Calculations on Al1 Sc1 Zr2 (#119) with PET-OMAD-S (machine-learned potential) yield a single-crystal elastic constant C44 of 48.05 GPa, a Poisson's ratio (Voigt–Reuss–Hill average) of 0.272, a polycrystalline longitudinal elastic wave velocity vl of 5.236 km s⁻¹, a polycrystalline transverse sound velocity of 2.929 km s⁻¹ and a Debye temperature ΘD from the average sound velocity of 354.7 K.
Calculations on Al1 Li1 Se4 Si1 (#82) with PET-OMat-S (machine-learned potential) yield a single-crystal elastic constant C44 of 27.18 GPa, a Poisson's ratio (Voigt–Reuss–Hill average) of 0.231, a polycrystalline longitudinal elastic wave velocity vl of 3.708 km s⁻¹, a polycrystalline transverse sound velocity of 2.194 km s⁻¹ and a Debye temperature ΘD from the average sound velocity of 247.9 K.
Calculations on Be1 Li1 P1 (#187) with PET-MAD-S 1.6 (machine-learned potential) yield a single-crystal elastic constant C44 of 7.58 GPa and a Poisson's ratio (Voigt–Reuss–Hill average) of 0.270.
Calculations on Ta6GeSi2 (P-62m) with PET-OMat-S (machine-learned potential) yield a single-crystal elastic constant C44 of 104.5 GPa, a Poisson's ratio (Voigt–Reuss–Hill average) of 0.314, a polycrystalline longitudinal elastic wave velocity vl of 4.818 km s⁻¹, a polycrystalline transverse sound velocity of 2.509 km s⁻¹ and a Debye temperature ΘD from the average sound velocity of 326.8 K.
With GFN1-xTB (tight binding), we obtain for Al5 As4 P1 (#82) a single-crystal elastic constant C44 of 40.89 GPa, a Poisson's ratio (Voigt–Reuss–Hill average) of 0.307, an empirically predicted hardness HV of 4.549 GPa, a polycrystalline longitudinal elastic wave velocity vl of 5.494 km s⁻¹, a polycrystalline transverse sound velocity of 2.899 km s⁻¹ and a Debye temperature ΘD from the average sound velocity of 346.6 K.
With PET-OMAD-S (machine-learned potential), we obtain for Sn2 Y3 Zr1 (#115) a single-crystal elastic constant C44 of 26.39 GPa, a Poisson's ratio (Voigt–Reuss–Hill average) of 0.285, a polycrystalline longitudinal elastic wave velocity vl of 4.161 km s⁻¹, a polycrystalline transverse sound velocity of 2.281 km s⁻¹ and a Debye temperature ΘD from the average sound velocity of 253.9 K.
Calculations on NaScTi2O6 (R3) with PBEsol yield a single-crystal elastic constant C44 of 52.41 GPa, a largest normal-mode wavenumber at the simulation cell's Brillouin-zone center of 795.1 1/cm, a Poisson's ratio (Voigt–Reuss–Hill average) of 0.303, a polycrystalline longitudinal elastic wave velocity vl of 7.733 km s⁻¹, a polycrystalline transverse sound velocity of 4.107 km s⁻¹ and a Debye temperature ΘD from the average sound velocity of 617.8 K.
Calculations on B2 YZn (#221) (under 0.5 GPa) with PBEsol yield a single-crystal elastic constant C44 of 47.66 GPa, a Poisson's ratio (Voigt–Reuss–Hill average) of 0.281, a polycrystalline longitudinal elastic wave velocity vl of 4.391 km s⁻¹, a polycrystalline transverse sound velocity of 2.425 km s⁻¹ and a Debye temperature ΘD from the average sound velocity of 288.7 K. When YZn (Pm-3m) is measured, the Debye temperature is 307 K (from the elastic constants, on a single crystal). When YZn (Pm-3m) at ambient pressure is measured, the C44 is 47.3 GPa (single crystal, single-crystal measurement).
With MACE-MPA-0 (machine-learned potential), we obtain for Mg3 S1 Te3 Zn1 (#160) a single-crystal elastic constant C44 of 13.60 GPa, a Poisson's ratio (Voigt–Reuss–Hill average) of 0.336, a polycrystalline longitudinal elastic wave velocity vl of 4.185 km s⁻¹, a polycrystalline transverse sound velocity of 2.079 km s⁻¹ and a Debye temperature ΘD from the average sound velocity of 222.5 K.
Calculations on Mo4 Nb1 Ti1 (#156) with PBEsol yield a single-crystal elastic constant C44 of 105.5 GPa, a direction-averaged ωp of 6.364 eV, an in-plane Drude plasma frequency of 6.531 eV, a Drude ħω_p (c-axis component) of 6.015 eV, a bulk resistivity × MFP, directional mean of 8.348 10⁻¹⁶ Ω m² and a resistivity–mean free path product in the basal plane of 7.890 10⁻¹⁶ Ω m².
Calculations on P1 Pd2 Si1 Sr1 (#107) with PET-OMAD-S (machine-learned potential) yield a single-crystal elastic constant C44 of 63.62 GPa, a Poisson's ratio (Voigt–Reuss–Hill average) of 0.295, a polycrystalline longitudinal elastic wave velocity vl of 5.117 km s⁻¹, a polycrystalline transverse sound velocity of 2.757 km s⁻¹ and a Debye temperature ΘD from the average sound velocity of 352.9 K.
Calculations on Ba1 Cu1 Ge3 (#107) with SevenNet-0 (machine-learned potential) yield a single-crystal elastic constant C44 of 12.42 GPa, a largest normal-mode wavenumber at the simulation cell's Brillouin-zone center of 153.3 1/cm, a Poisson's ratio (Voigt–Reuss–Hill average) of 0.383, a polycrystalline longitudinal elastic wave velocity vl of 3.265 km s⁻¹, a polycrystalline transverse sound velocity of 1.422 km s⁻¹ and a Debye temperature ΘD from the average sound velocity of 171.3 K.
Calculations on Zr2RuRh (Fm-3m) with LDA yield a single-crystal elastic constant C44 of 57.49 GPa, a Poisson's ratio (Voigt–Reuss–Hill average) of 0.399, a polycrystalline longitudinal elastic wave velocity vl of 5.164 km s⁻¹, a polycrystalline transverse sound velocity of 2.118 km s⁻¹ and a Debye temperature ΘD from the average sound velocity of 279.5 K.
Calculations on In2 P1 Sb1 (#160) with N12 yield a single-crystal elastic constant C44 of 23.10 GPa, a Poisson's ratio (Voigt–Reuss–Hill average) of 0.286, an empirically predicted hardness HV of 3.836 GPa, a polycrystalline longitudinal elastic wave velocity vl of 3.979 km s⁻¹, a polycrystalline transverse sound velocity of 2.178 km s⁻¹ and a Debye temperature ΘD from the average sound velocity of 233.6 K.
With PET-OMAD-S (machine-learned potential), we obtain for B11 TiAu (#129) a single-crystal elastic constant C44 of 101.5 GPa, a Poisson's ratio (Voigt–Reuss–Hill average) of 0.300, a polycrystalline longitudinal elastic wave velocity vl of 4.412 km s⁻¹, a polycrystalline transverse sound velocity of 2.357 km s⁻¹ and a Debye temperature ΘD from the average sound velocity of 308.5 K.
Calculations on Al1 Ca1 Cu1 (#129) with PET-MAD-S 1.6 (machine-learned potential) yield a single-crystal elastic constant C44 of 38.55 GPa, a Poisson's ratio (Voigt–Reuss–Hill average) of 0.241, a polycrystalline longitudinal elastic wave velocity vl of 4.970 km s⁻¹, a polycrystalline transverse sound velocity of 2.904 km s⁻¹ and a Debye temperature ΘD from the average sound velocity of 347.3 K.
Calculations on Be6 S2 Se5 Zn1 (#160) with PET-OMAD-S (machine-learned potential) yield a single-crystal elastic constant C44 of 43.60 GPa, a Poisson's ratio (Voigt–Reuss–Hill average) of 0.241, a polycrystalline longitudinal elastic wave velocity vl of 5.907 km s⁻¹, a polycrystalline transverse sound velocity of 3.450 km s⁻¹ and a Debye temperature ΘD from the average sound velocity of 444.5 K.
Calculations on In1 Sc1 Zn1 (#216) with PBEsol yield a single-crystal elastic constant C44 of 46.97 GPa, a direction-averaged ωp of 2.083 eV, a bulk resistivity × MFP, directional mean of 45.21 10⁻¹⁶ Ω m², a Poisson's ratio (Voigt–Reuss–Hill average) of 0.248, a polycrystalline longitudinal elastic wave velocity vl of 4.749 km s⁻¹ and a polycrystalline transverse sound velocity of 2.750 km s⁻¹.
Calculations on Al2 Co5 La1 (#139) with PET-OMat-S (machine-learned potential) yield a single-crystal elastic constant C44 of 42.33 GPa, a Poisson's ratio (Voigt–Reuss–Hill average) of 0.329, a polycrystalline longitudinal elastic wave velocity vl of 4.767 km s⁻¹, a polycrystalline transverse sound velocity of 2.408 km s⁻¹ and a Debye temperature ΘD from the average sound velocity of 337.9 K.
With PET-OMat-S (machine-learned potential), we obtain for Bi1 Li1 Sr1 (#109) a single-crystal elastic constant C44 of 12.37 GPa, a Poisson's ratio (Voigt–Reuss–Hill average) of 0.260, a polycrystalline longitudinal elastic wave velocity vl of 3.000 km s⁻¹, a polycrystalline transverse sound velocity of 1.709 km s⁻¹ and a Debye temperature ΘD from the average sound velocity of 180.0 K.
With PET-OMat-S (machine-learned potential), we obtain for W3TiC2Si2 (P3m1) a single-crystal elastic constant C44 of 154.2 GPa, a Poisson's ratio (Voigt–Reuss–Hill average) of 0.295, a polycrystalline longitudinal elastic wave velocity vl of 5.707 km s⁻¹, a polycrystalline transverse sound velocity of 3.077 km s⁻¹ and a Debye temperature ΘD from the average sound velocity of 436.0 K.
Calculations on Cd3 Mg1 S3 Te1 (#156) with PET-OMAD-S (machine-learned potential) yield a single-crystal elastic constant C44 of 14.07 GPa, a Poisson's ratio (Voigt–Reuss–Hill average) of 0.369, a polycrystalline longitudinal elastic wave velocity vl of 3.948 km s⁻¹, a polycrystalline transverse sound velocity of 1.798 km s⁻¹ and a Debye temperature ΘD from the average sound velocity of 202.8 K.
Calculations on Ag8 Ge1 (#139) with SevenNet-0 (machine-learned potential) yield a single-crystal elastic constant C44 of 15.24 GPa, a largest normal-mode wavenumber at the simulation cell's Brillouin-zone center of 132.4 1/cm, a Poisson's ratio (Voigt–Reuss–Hill average) of 0.431, a polycrystalline longitudinal elastic wave velocity vl of 3.340 km s⁻¹, a polycrystalline transverse sound velocity of 1.164 km s⁻¹ and a Debye temperature ΘD from the average sound velocity of 150.1 K.
With SevenNet-l3i5 (machine-learned potential), we obtain for Ga1 Ge1 V4 (#123) a single-crystal elastic constant C44 of 61.54 GPa, a Poisson's ratio (Voigt–Reuss–Hill average) of 0.333, a polycrystalline longitudinal elastic wave velocity vl of 5.234 km s⁻¹, a polycrystalline transverse sound velocity of 2.619 km s⁻¹ and a Debye temperature ΘD from the average sound velocity of 363.7 K.